Calculated properties

[PBEsol+D3(BJ)] ordered Rb0.5Cs0.5Au3S2 (No. 8): theoretical minimum vertical band gap = 1.498 eV
[HSE06@PBE] ordered W0.25Mo0.75Te2 (No. 25), uniaxially strained by -0.5% along [100]: theoretical minimum vertical band gap = 1.281 eV
[HSE06@PBE] spinel magnesium gallate (No. 227), 10 GPa: theoretical minimum vertical band gap = 5.479 eV
[HSE06@PBE] zirconium tungsten oxide (ZrWO5) (No. 107): theoretical minimum vertical band gap = 3.187 eV
[TPSS] Y3Si6N11 (No. 100): theoretical minimum vertical band gap = 3.147 eV
[GW (G0W0 from PBE)] ordered In0.75Ga0.25P (No. 215), -3.6% strain along [110], no Poisson relaxation: theoretical minimum vertical band gap = 1.415 eV [observed: In0.75Ga0.25P (P63mc): band gap 1.6 eV (nanostructure, 10 K, photoluminescence assigned to band-to-band emission)]
[HSE06@PBE] LaYAl2O6 (R32), +2.4% biaxial strain in the (0001) plane, other dimensions held: theoretical minimum vertical band gap = 6.811 eV
[PBE0@PBE] hexagonal GST-147 (No. 164), (0001)-plane biaxial strain: +2%, cell clamped out of plane (remark: doubtful: the step to a band edge, which was taken from another method's bands, may not hold here): theoretical minimum vertical band gap = 0.735 eV
[rev-vdW-DF2] CdGeCS (No. 25), lattice fixed to that of ZnGeCS (remark: doubtful: the gap is so narrow that the bands may be crossed or inverted): theoretical minimum vertical band gap = 0.227 eV
[HSE06@PBE] MgPb2S3 (Pmn21): theoretical minimum vertical band gap = 1.396 eV
[PBE0@PBE] PHF2 (No. 19), (001)-plane biaxial strain: +2%, cell clamped out of plane: theoretical minimum vertical band gap = 5.155 eV
[GW (G0W0 from PBE)] ordered Al0.75Ga0.25As (No. 215), +1.5% (111) biaxial strain: theoretical minimum vertical band gap = 1.639 eV [observed: unstrained Al0.75Ga0.25As (alloy, F-43m): smallest direct gap 2.42 eV (300 K, Schottky barrier photoresponse)]
[HSE06@PBE] Al2In2S5O (No. 5), +2% strain along [100], no Poisson relaxation: theoretical minimum vertical band gap = 1.582 eV
[PBEsol] orthorhombic zinc germanium nitride: theoretical minimum vertical band gap = 1.847 eV [observed: band gap 3.42 eV (powder)]
[WC] ordered Na0.5Li0.5S (No. 156): theoretical minimum vertical band gap = 1.071 eV
[GW (G0W0 from PBE)] rock-salt rubidium bromide, -1% (001) biaxial strain: theoretical minimum vertical band gap = 6.777 eV [observed: unstrained RbBr (rocksalt, Fm-3m): band gap 7.4 eV]